Computed values

K2RhF6, (10-10) film, about 10 Å thick, with Rb for the outermost K by GGA-PBEsol -> net magnetization 0.11 μ_B/atom
tetragonal Mn2CoNi [P4/mmm], (110)-oriented surface, 8.1 Å thick by GGA-PBEsol -> work function 4.76 eV
orthorhombic ordered Mo0.75W0.25Si2 [Immm] by PET-MAD-S 1.6 (machine-learned potential) -> bulk modulus 193 GPa
MnCoPtNi, slab cut parallel to the (110) plane, film thickness ~8 Å, plane indexed on the ordered lattice, Cu replacing the outermost Mn atoms by GGA-PBEsol -> work function 5.15 eV
tetragonal tin monophosphide, (100)-oriented surface, 5.7 Å thick by GGA-PBEsol -> work function 4.82 eV
rhombohedral sodium bismuth sulfide (NaBiS2) [R-3m], (11-20)-oriented surface, 8.0 Å thick by HSE06 -> theoretical band gap 2.55 eV; vs experiment: NaBiS2 (alloy, Fm-3m): band gap 1.4 eV (nanostructure, optical absorption)
chalcopyrite CuGaTe2 [I-42d], (110) surface, 8.5 Å film by RPBE+D3 (remark: doubtful: it includes the strain energy of another functional's geometry) -> surface energy σ 0.44 J/m2
orthorhombic Au2AgSn [Cmcm], (010)-oriented surface, 10.2 Å thick by PET-OMAD-S (machine-learned potential) -> surface energy σ 0.53 J/m2